DFT results

Within Boltzmann equation in the hybrid HSE06, AlSi3C3N [P3m1, #156] (temperature: 300, grain: 20) is found to have a mean lattice thermal conductivity at 300 K by the Boltzmann equation in HSE06 of 285.54 W/(m K), a lattice thermal conductivity in its worst direction at 300 K by the Boltzmann equation in HSE06 of 205.59 W/(m K), a ratio of the best direction's lattice thermal conductivity to the worst's at 300 K by the Boltzmann equation in HSE06 of 1.58, a mean width of the phonons, as a share of their frequency, at 300 K by the Boltzmann equation in HSE06 of 0.15 %, a share of the lattice thermal conductivity that is tunnelling between modes at 300 K by the Boltzmann equation in HSE06 of 0.03 % and a mean lattice thermal conductivity in HSE06 at 300 K in grains of 20 nm of 28.4 W/(m K).
Within Boltzmann equation in r2SCAN+U, with Cu's mass set to 23, CuMoO2 [R-3m] (temperature: 300, mass of: Cu, mass: 23.0) is found to have a mean width of the phonons, as a share of their frequency, at 300 K by the Boltzmann equation in r2SCAN+U, with one element's mass changed of 0.66 %, a share of the lattice thermal conductivity that is tunnelling between modes at 300 K by the Boltzmann equation in r2SCAN+U, with one element's mass changed of 0.40 %, a share of the heat-carrying phonons' scattering that is by four-phonon collisions at 300 K by the Boltzmann equation in r2SCAN+U, with one element's mass changed of 18.7 % and a free path beyond which half of the heat is carried at 300 K by the Boltzmann equation in r2SCAN+U, with one element's mass changed of 51.9 nm.
CuAlSi2As4 [I-4] (temperature: 300) was studied in HSE06, where its lattice thermal conductivity along c at 300 K by the Boltzmann equation in HSE06 equals 26.78 W/(m K).
CuZnO2 [C2, #5] was studied in r2SCAN+U, where its density equals 6.79 g/cm³ and its energy above competing phases equals 107 meV/atom.
Ti5Si3 [I4/mcm] was studied in r2SCAN, where its shear modulus equals 82 GPa and its Young's modulus equals 209 GPa. As measured, Ti5Si3 (P63/mcm) has a shear modulus of 96 GPa (single crystal, Hill average of elastic constants measured by resonance) and a Young's modulus of 235 GPa (polycrystal, nanoindentation at 50 mN).
Within r2SCAN+U, Tl3MnO4 [P63] is found to have a computed band gap of 1.69 eV.
Within r2SCAN, Zn(NH2)Cl [Pna21] is found to have a shear modulus of 10.4 GPa and a Young's modulus of 26.6 GPa.
Within r2SCAN+rVV10, MgSnSb2 [I-42d] is found to have a formation energy of -0.19 eV/atom.
Within Ziman's formula (on r2SCAN's electron-phonon coupling, with PBEsol's spin-orbit correction), Cu3BeTe4 [I-42m] (spin-orbit: if heavy) is found to have a rise of the phonon-limited resistivity with temperature at 300 K in r2SCAN, with any correction for spin-orbit coupling of 0.352 % per K.
Within r2SCAN+U+rVV10, VO(SO4) [P4] (temperature: 300) is found to have a share of the heat-carrying phonons' scattering that is by four-phonon collisions at 300 K by the Boltzmann equation in r2SCAN+U of 8.0 % and a free path beyond which half of the heat is carried at 300 K by the Boltzmann equation in r2SCAN+U of 41.1 nm.
AgZnPSe4 [I-4, #82] was studied in DD-r2SCANH with spin-orbit coupling, where its computed band gap equals 2.70 eV.
Ta9Os8AuSn3Sb6 [P31m] (temperature: 300) was studied in r2SCAN, where its lattice thermal conductivity along c at 300 K by the Boltzmann equation in r2SCAN equals 13.69 W/(m K).
CuAu3Ga2Al2Te8 [P-4, #81] (temperature: 600, bands: hse06, carriers: holes, doping: 19) was studied in AMSET without the carriers' screening of phonons (r2SCAN's bands fitted to HSE06's, with spin-orbit coupling), where its mobility of holes at 600 K by AMSET equals 50 cm²/(V s), its mobility of holes at 600 K by AMSET along the second-best axis equals 48 cm²/(V s), its share of polar phonons in the pure crystal's scattering of holes at 600 K equals 96 %, its rate at which polar phonons scatter holes in the pure crystal at 600 K equals 65.2 per ps, its mobility with 10¹⁹ holes per cm³ at 600 K by AMSET equals 42 cm²/(V s) and its conductivity with 10¹⁹ holes per cm³ at 600 K by AMSET equals 67 S/cm.
PbCu2O4 [I41/a] was studied in r2SCAN+U, where its bulk modulus equals 155 GPa.
Sn3As2 [R-3m] was studied in vdW-DF3-opt2, where its computed band gap equals 0.00 eV.
Within r2SCAN+rVV10, Na2TlBi3 [P-3m1, #164] is found to have a computed band gap of 0.00 eV.
Within perturbation theory (r2SCAN), YBiTe3 [R-3m, #166] (temperature: 600, bands: hse06, carriers: holes, doping: 19) is found to have an electronic permittivity, as AMSET was given it of 13.8.
RbBaTiNbO6 [P4mm, #99] was studied in an independent-particle absorption spectrum (r2SCAN+rVV10, shifted to HSE06's gap), where its computed height of the onset of absorption above the band gap equals 1.42 eV, its birefringence at 589 nm equals 0.110 and its refractive index at 589 nm equals 2.32.
Ge2SbTe2 [R3m, #160] (temperature: 300, bands: hse06, carriers: electrons, doping: 19) was studied in perturbation theory (r2SCAN), where its electronic permittivity, as AMSET was given it equals 42.1.
Within r2SCAN, ordered Hg0.5Zn0.5BeS2 [I-42m, #121] is found to have a density of 4.71 g/cm³, an energy above competing phases of 76 meV/atom and a cohesive energy of 3.50 eV/atom.
GeS (germanium monosulfide) [R-3m, #166] was studied in r2SCAN+D4, where its net magnetic moment equals 0.00 μB/atom.
Within r2SCAN, Ta2WTc [Fm-3m, #225] is found to have a volume of 16.4 Å³/atom.
the Ag2BeGeTe4 (112) surface [I-4, #82] was studied in r2SCAN+rVV10 (remark: may be polar), where its surface energy equals 0.52 J/m2.
Within r2SCAN, Ru4Os5Ga3Al3Si9 [P-1, #2] is found to have a net magnetic moment of 0.00 μB/atom.
Within HSE06, YBiB15C11N15H26Te3 [P1, #1] is found to have a computed least direct gap of 1.80 eV.
Ti2VWC4 [I-4m2, #119] was studied in r2SCAN (remark: the magnetic order is undecided), where its net magnetic moment equals 0.00 μB/atom.
Lu2WO6 [P2/c, #13] was studied in r2SCAN, where its net magnetic moment equals 0.00 μB/atom.
Within r2SCAN, the Zr5Cu4 (001) surface [I4/mmm, #139] is found to have a work function of 3.94 eV.
PbLa2S4 [I-42d, #122] was studied in r2SCAN+rVV10, where its shear modulus equals 33 GPa and its Young's modulus equals 86 GPa.
Fe3Ga2Si3 [P-1, #2] was studied in r2SCAN, where its computed band gap equals 0.36 eV.
Within r2SCAN+rVV10, Zn2SnP2Te [I-4m2] is found to have a volume of 24.1 Å³/atom.
Within r2SCAN, CaAs2O6 [P63/mcm, #193] is found to have a computed least direct gap of 4.69 eV.